Computed values

As3Na (R-3m, #166) by r2SCAN (remark: without LO-TO splitting) -> top optical phonon 401 cm-1
defect chalcopyrite cadmium indium telluride by PET-OMAD-S (machine-learned potential) (remark: without LO-TO splitting) -> top optical phonon 174 cm-1; vs observed: CdIn2Te4 (I-42m): highest zone-centre phonon 169 cm⁻¹ (infrared reflectivity)
cesium calcium hydride (CsCaH3) (Pm-3m, #221) by PET-OMAD-S (machine-learned potential) (remark: without LO-TO splitting) -> top optical phonon 1055 cm-1
Sc2Si (P63/mmc, #194), cell parameters taken from Sc2Al by PET-OMAD-S (machine-learned potential) (remark: without LO-TO splitting) -> top optical phonon 269 cm-1
rock-salt SrO (Fm-3m) by PBEsol (remark: without LO-TO splitting) -> top optical phonon 205 cm-1; vs observed: highest zone-centre phonon 227 cm⁻¹ (infrared dielectric response)
C4Hf2NbTa (P4/mmm, #123) by PBEsol (remark: without LO-TO splitting) -> top optical phonon 663 cm-1
A15 Mo3Si (Pm-3n) by PBEsol (remark: without LO-TO splitting) -> top optical phonon 340 cm-1
rock-salt lanthanum monosulfide (Fm-3m, #225), ε_biax = -2.4% in the (001) plane, all other strains zero by PET-OMat-S (machine-learned potential) (remark: without LO-TO splitting) -> top optical phonon 285 cm-1